Calculated properties

With r2SCAN, we obtain for sodium gold sulfide (NaAu3S2) [C2/m] (pressure: 1.5 GPa) an average volume per atom of 22.0 A^3/atom.

Calculations on GeSc2Te4 [I-4m2] (under biaxial strain of +2.4% in the (001) plane) with MACE-MPA-0 (machine-learned potential) yield an energy relative to the unstrained structure of 10.91 meV atom⁻¹ and an average in-plane stress (tensile positive) of 2.335 GPa.

With PBE+D3(BJ), we obtain for BAlPSb [R3m] (pressure: 4 GPa) an average volume per atom of 16.9 A^3/atom.

Calculations on barium strontium titanium oxide (BaSrTi2O6) [Pm] ([010] axis strained by +2.25%, remaining dimensions unchanged) with PBEsol (remark: doubtful: the cells may differ in a second way, such as a distortion that only some of them made, so their differences needn't come from the stated change) yield a directionally averaged hole effective mass (harmonic mean) of 1.175 m0, an energy relative to the unstrained structure of 5.742 meV atom⁻¹ and a uniaxial stress (+ tensile, − compressive) of 6.565 GPa.

Calculations on bismuth aluminum oxide (BiAlO3) [P4mm] with PBEsol yield a calculated Eg of 1.84 eV.

Calculations on aluminum tantalum chloride (AlTaCl8) [P2] with PBE+D3(BJ) yield an average Al-site bond length (4 nearest neighbors) of 2.179 Å.

Calculations on tungsten molybdenum silicide (WMoSi4) [Cmme] (under biaxial strain of -1% in the (010) plane) with WC yield a mean density of states in a window of roughly ±0.4 eV centred on EF of 0.122 states/eV per atom.

Calculations on HfSi4C3Ge2 [R3m] with r2SCAN yield a mean density of states in a window of roughly ±0.2 eV centred on EF of 0.226 states/eV per atom.

With mBJ, we obtain for scheelite SrWO4 [I41/a] (+1.2% uniaxial strain along [001]) a calculated Eg of 5.34 eV.

Calculations on LiNbO3 [P4/mbm] with PBEsol yield a modulus of rigidity (Hill average) of 99.69 GPa, a VRH-averaged elastic modulus E of 245.6 GPa, an energy per atom referenced to the R3c structure of 100.5 meV atom⁻¹, an isotropic Poisson ratio (VRH) of 0.232 and a longitudinal wave velocity of the polycrystalline aggregate of 8.078 km s⁻¹. Experiment gives LiNbO3 (R3c) a shear modulus of 68 GPa, a Young's modulus of 170 GPa, a Poisson's ratio of 0.25 and a longitudinal speed of sound of 6.6 km/s (single crystal).

Calculations on 2H-YCuO2 [P63/mmc] (pressure: 9 GPa) with PBEsol (remark: doubtful) yield a directionally averaged hole effective mass (harmonic mean) of 6.076 m0.

With PBEsol, we obtain for KNaMg2As2 [P4mm] (-1.5% biaxial strain in the (100) plane) an average volume per atom of 24.1 A^3/atom.

With HSE06, we obtain for wurtzite GaSb [P63mc] a calculated Eg of 0.24 eV. Experiment gives GaSb (P63mc) a band gap of 0.84 eV (nanostructure, monochromated valence EELS onset).

Calculations on intermetallic FeNi2 [Fmmm] with PBE yield a magnetic moment of 1.31 μB per atom. Measurements on FeNi2 (alloy, Fm-3m) find a saturation moment per atom of 1.444 μB (2 K, SQUID).

Calculations on TiNiGeSi [Pmn21] with PBEsol yield an average volume per atom of 13.4 A^3/atom.

With PBEsol, we obtain for In4Al2As3Sb3 [P3m1] (uniaxial [11-20] strain of -0.8%) an energy relative to the unstrained structure of 0.270 meV atom⁻¹ and a uniaxial stress (+ tensile, − compressive) of -0.455 GPa.

With PBEsol, we obtain for Pd [Fm-3m] (-2% biaxial strain in the (001) plane) an average volume per atom of 14.4 A^3/atom. Experimentally, unstrained Pd (Fm-3m) has a volume of 14.71 Å³/atom (diffraction).

With PBEsol, we obtain for CdAl2Se2Te2 [C2] (biaxially strained by +3% in the (001) plane, cell otherwise fixed) an energy relative to the unstrained structure of 12.00 meV atom⁻¹ and an average in-plane stress (tensile positive) of 2.168 GPa.

With PBE, we obtain for gallium aluminum arsenide (Ga2AlAs3) [P3m1] an electron band mass of 0.05 m0.

With rev-vdW-DF2, we obtain for MoSi2-type Au2Al [I4/mmm] a calculated Eg of 0.00 eV. As measured, Au2Al (phase not stated) has a band gap of 0 eV (metallic, no gap).

With PBE+D3, we obtain for GeC [R-3m] (pressure: 3 GPa) a calculated Eg of 0.72 eV.

Calculations on LiAg2Al [Pm-3m] with PBE yield an average volume per atom of 16.0 A^3/atom. In experiments on LiAg2Al (Fm-3m), the volume is 15.74 Å³/atom (diffraction).

Calculations on cadmium zinc telluride (Cd3ZnTe4) [P3m1] with PET-OMat-S (machine-learned potential) yield a lowest ω_opt(Γ) (< 0 if imaginary) of 25.16 cm-1.

Calculations on mu-phase Ta7Fe6 with WC yield a mean density of states in a window of roughly ±0.4 eV centred on EF of 1.064 states/eV per atom, a spin polarisation of the electronic states near the Fermi level of -11.73 % and a maximum atom-resolved spin moment of 1.181 μ_B.